- GeSe2 (space group P-3m1, No. 164): vdW-DF3-opt2 sliding barrier ΔE_slide 3.22 meV Å⁻², interlayer sliding barrier (at the harder gap if there are two) 3.22 meV Å⁻²
- MnCo6Al5 (space group Cmmm), (010) surface: DFT (r2SCAN) surface formation energy 2.11 J/m²
- MnAu4 (space group I4/m, No. 87): DFT (r2SCAN) formation enthalpy -0.20 eV/atom
- CrV(P2O7)2 (space group P1): r2SCAN+U+rVV10 shear modulus μ 46 GPa, Young's modulus (Y) 113 GPa
- Sr3Hf2O7 (space group Ccce, No. 68): hybrid DFT (HSE06) theoretical bandgap 5.76 eV
- Ag2MgSiS4 (space group I-42m), (001) surface: the study of adsorption in HSE06 (starting from r2SCAN's structures) DFT-HSE06 adsorption energy of atomic hydrogen 1.62 eV
- NiRhAs (space group Pnma, No. 62), (110) facet, no spin: DFT (r2SCAN) work function Φ 4.84 eV
- ZnInGaS4 (space group I-4, No. 82): r2SCAN+rVV10 net spin moment 0.00 μB per atom
- Ag8Cd4MnSn3Se12S4 (space group Cm, No. 8): r2SCANh density 5.47 g/cc, signed distance to the hull of all other phases (positive above) 51 meV/atom
- La3AlO6 (space group Cmc2_1, No. 36), (110) facet: DFT (r2SCAN) surface formation energy 0.89 J/m²
- InTaS2 (space group P-6m2, No. 187), (0001) facet: r2SCAN+rVV10 work function Φ 3.71 eV
- Ca2PI (space group R-3m, No. 166), (0001) facet: DFT (r2SCAN) surface formation energy 0.35 J/m²
- Rh3Zn2Sb (space group P-3m1, No. 164): DFT (r2SCAN) shear modulus μ 51 GPa, Young's modulus (Y) 139 GPa
- double perovskite Sr2ZnUO6: DFT (PBEsol) theoretical minimum direct band gap 1.79 eV
- Sc3As2 (space group Pnma, No. 62), (013) facet: DFT (r2SCAN) ΔE_ads of undissociated NH3 at the r²SCAN level -1.23 eV
- Nd2InTe (space group R-3m, No. 166), neutral vacancy on the indium sublattice (VIn), In-rich: r2SCAN+rVV10 E_f 1.95 eV
- Ho3GaS6 (space group Cmc2_1, No. 36): hybrid DFT (HSE06) (remark: 4f levels left out) theoretical minimum direct band gap 3.04 eV; vs lab value: band gap = 3.03 eV (powder, optical absorption edge)
- ZrNi5B2 (space group C2/m, No. 12): DFT (r2SCAN) formation enthalpy -0.30 eV/atom
- PrZnAsO (space group P4/nmm, No. 129): r2SCAN+rVV10 density 6.69 g/cc, signed distance to the hull of all other phases (positive above) -109 meV/atom
- BaCdO2 (space group P3121): DFT (r2SCAN) net spin moment 0.00 μB per atom
- TlLa(CO3)2 (space group C2/c), (22-1) surface: r2SCAN+rVV10 surface formation energy 0.54 J/m²
- Ta2Nb5W5 (space group C2/m): DFT (r2SCAN) density 14.21 g/cc, crystal binding energy relative to isolated atoms 7.38 eV/atom, electronic density of states at the Fermi level N(EF) 0.802 per eV per atom
- α-K2Hg3Ge2S8: DFT (r2SCAN) formation enthalpy -0.66 eV/atom
- Fe3CoGa (space group Cm), (100) surface: RPBE (remark: on the FeGa side of (100), next to Fe) Ea(H2(g) dissociative adsorption, RPBE) 0.11 eV, transition-state energy ETS for dissociative adsorption of H2 with the RPBE functional 0.11 eV
- BaZnGa (space group Imm2, No. 44): r2SCAN+rVV10 cell volume per atom 25.5 Å3/atom
- Ni5Zn2Si (space group I4/mmm, No. 139), (112) facet, no spin: DFT (r2SCAN) surface formation energy 2.02 J/m²
- BiInO3 (space group Pna2_1, No. 33): DD-r2SCANH with spin-orbit coupling theoretical bandgap 4.27 eV
- YGeO (space group P4/nmm, No. 129): HSE06 with spin-orbit coupling ΔkW of the Weyl points nearest EF (HSE06) 0.00 Å⁻¹, log₁₀(ne/cm⁻³) at 300 K from HSE06 21.8
- LaSnO (space group P4/nmm, No. 129): HSE06+D3 formation enthalpy -2.34 eV/atom
- raspite (PbWO4): DFT (r2SCAN) hole polaron level above the VBM 0.77 eV, EST (hole) 0.074 eV
- Fe5Si (space group P-3m1, No. 164), (10-12) facet: DFT (r2SCAN) surface formation energy 2.42 J/m²
- Al7CrRu8O32 (space group P-1, No. 2): DFT (r2SCAN) density 5.50 g/cc, signed distance to the hull of all other phases (positive above) 11 meV/atom, crystal binding energy relative to isolated atoms 5.48 eV/atom